With DFT (r2SCAN), we obtain for rhombohedral neodymium oxyfluoride a mean atomic volume of 14.9 Å³/atom. Measurements on it find a volume of 14.74 Å³/atom (diffraction).
With vdW-DF-cx, we obtain for SrAuI [R-3m] a mean atomic volume of 34.9 Å³/atom.
Calculations on Na10Ba2O7 [P-3m1] with DFT (r2SCAN) yield a mean atomic volume of 15.4 Å³/atom.
With DFT-PBE, we obtain for LaTe [Pm-3m] a mean atomic volume of 30.6 Å³/atom. As measured, LaTe (Fm-3m) has a volume of 32.91 Å³/atom (diffraction).
Calculations on K2Tc3Se6 [C2/c] with DFT (r2SCAN) yield a mean atomic volume of 24.6 Å³/atom.
With DFT (r2SCAN), we obtain for ThIrSi [I41md] a mean atomic volume of 21.0 Å³/atom.
With DFT (r2SCAN), we obtain for Fe4RuSi5 [P4/mmm] a mean atomic volume of 10.6 Å³/atom.
Calculations on Y2Zr3Si3 [Cmcm] with DFT (r2SCAN) yield a mean atomic volume of 21.2 Å³/atom.
With DFT (r2SCAN), we obtain for NiSi3As [P-3m1] a mean atomic volume of 17.5 Å³/atom.
With DFT (r2SCAN), we obtain for lithium potassium molybdate [Cc] a mean atomic volume of 16.5 Å³/atom.
Calculations on La2PO2 [Cmce] with DFT (r2SCAN) yield a mean atomic volume of 22.2 Å³/atom.
Calculations on ZrGa3 [Pm-3m] with DFT (r2SCAN) yield a mean atomic volume of 17.1 Å³/atom. As measured, ZrGa3 (I4/mmm) has a volume of 17.21 Å³/atom (diffraction).
With r2SCAN+rVV10, we obtain for BaAuSb [P63/mmc] a mean atomic volume of 30.7 Å³/atom. In experiments on BaAuSb (P63/mmc), the volume is 30.26 Å³/atom (293 K, diffraction).
With r2SCAN+rVV10, we obtain for TlZnCl3 [P63/mmc] a mean atomic volume of 24.0 Å³/atom.
Calculations on Mg3Hf2Pd3 [P4mm] with DFT (r2SCAN) yield a mean atomic volume of 17.8 Å³/atom.
With DFT (r2SCAN), we obtain for B31 rhodium germanide a mean atomic volume of 15.1 Å³/atom. As measured, it has a volume of 15.01 Å³/atom (diffraction).
Calculations on Mg3Zr [I-43m] with DFT (r2SCAN) yield a mean atomic volume of 22.7 Å³/atom.
With DFT (r2SCAN), we obtain for yttrium sulfide fluoride [R-3m] a mean atomic volume of 19.5 Å³/atom. Experimentally, YSF (P63/mmc) has a volume of 19.88 Å³/atom (diffraction).
With DFT (r2SCAN), we obtain for UAu2Pb [P63/mmc] a mean atomic volume of 23.9 Å³/atom.
With DFT (r2SCAN), we obtain for LaCuAs2 [C2/m] a mean atomic volume of 21.0 Å³/atom.
With DFT (r2SCAN), we obtain for MgPtGa [Pnma] a mean atomic volume of 16.8 Å³/atom.
With DFT (r2SCAN), we obtain for Mg2GaSbO6 [R3] a mean atomic volume of 10.4 Å³/atom.
Calculations on sodium tantalum oxide [R-3] with DFT (r2SCAN) yield a mean atomic volume of 12.8 Å³/atom. Measurements on NaTaO3 (Pnma) find a volume of 12.54 Å³/atom (diffraction).
Calculations on ReMn2Ni3 [P4/mmm] with DFT-PBE yield a mean atomic volume of 12.2 Å³/atom.